Computed values

At the r2SCAN0 level, Cu2InGaO4 (P-3m1) shows a theoretical band gap of 2.62 eV.
At the vdW-DF-cx level, HfNi3 (P63/mmc) shows a theoretical band gap of 0.00 eV.
According to r2SCANh, PbGe2S3 (Immm) has a theoretical band gap of 0.46 eV.
At the SCAN level, MgGeO2 (Cmc21) shows a theoretical band gap of 2.24 eV.
According to PBE, KCuO (I4/mmm) has a theoretical band gap of 1.32 eV.
At the r2SCAN+rVV10 level, Mo6CoAg (Pm-3) shows a theoretical band gap of 0.00 eV.
According to LDA (VWN), NaYAsBr (R3m) (at 8 GPa) has a theoretical band gap of 1.41 eV.
According to HSE03, hexagonal gadolinium oxide has a theoretical band gap of 5.22 eV. In experiments on Gd2O3 (Ia-3), the band gap is 5.4 eV (at an unstated temperature).
At the LDA level, B2NP (P-6m2) shows a theoretical band gap of 0.34 eV.
According to LDA, stannite-type CZTSe (-0.8% biaxial strain in the (001) plane) has a theoretical band gap of 0.00 eV. As measured, unstrained Cu2ZnSnSe4 (tetragonal, I-4) has a band gap of 1.0 eV.
According to PBEsol, CaSrTi2O6 (P4/mmm) (at 3 GPa) has a theoretical band gap of 1.81 eV.
According to HSE06@PBE, a sheet of CaCl2 (+3% uniaxial strain in its plane, at right angles to a shortest lattice vector, other dimensions held) has a theoretical band gap of 7.50 eV.